DFT results

Calculations on CdCoO2 (space group P-4m2) (+0.5% uniaxial strain along [110]) with GGA-PBEsol yield a cell volume per atom of 13.4 Å³ per atom.

With GGA-PBE, we obtain for Hg2Zn2SeTe3 (space group Pm) a cell parameter a of 7.721 Å, a lattice parameter b of 4.449 Å, a lattice constant c of 14.82 Å, a ρ_calc of 6.584 g/cm^3, an average nearest-neighbor distance ⟨d_NN⟩ of 2.663 Å and a conventional unit cell angle β of 100.0 deg.

Calculations on MnFeNi6 (space group Fm-3m) (-0.75% (001) biaxial strain) with MACE-MPA-0 (machine-learned potential) yield an elastic strain energy of 1.232 meV per atom and an average in-plane normal stress (+ tensile, − compressive) of -2.380 GPa.

Calculations on ordered Si0.5Ge0.5 (space group Pmma) (-1% (010) biaxial strain) with GGA-PBE (remark: without LO-TO splitting) yield a highest optical phonon frequency at Γ of 483 cm^-1. Measurements on Si0.5Ge0.5 (diamond-type random alloy, Fd-3m) find a highest zone-centre phonon of 490 cm⁻¹ (film, 300 K, Raman scattering).